Computed values

LaScTa2O8 (Cm) / DFT-PBEsol / average volume per atom: 13 Å³/atom
bcc elemental iron / DFT-r2SCAN / C12: 159.4 GPa / C44: 98.17 GPa / max. atomic spin moment m_s: 2.710 μ_B / Voigt-Reuss-Hill Poisson ratio ν_VRH: 0.341 / aggregate compressional wave velocity V_P: 5.832 km s⁻¹ / v_t (polycrystal): 2.863 km s⁻¹ [measured: C12 = 141 GPa (α, bcc, single crystal, 298 K), C44 = 116 GPa (bcc, 250 K), ordered moment = 2.2 μB (for Fe, neutron scattering), Poisson's ratio = 0.28 (welded), longitudinal speed of sound = 5920 m/s (acoustic wave velocities), transverse speed of sound = 3.24 km/s (α, 298 K)]
cubic Ag₃Sn (Pm3̄m) / DFT-PBE / bulk modulus B_0: 78 GPa
trigonal elemental selenium, -0.75% uniaxial strain along [11-20] / r²SCAN+D3(BJ) (remark: doubtful) / a: 4.320 Å [measured: unstrained Se (P3121): a = 4.35, c = 4.95 Å (286 K)]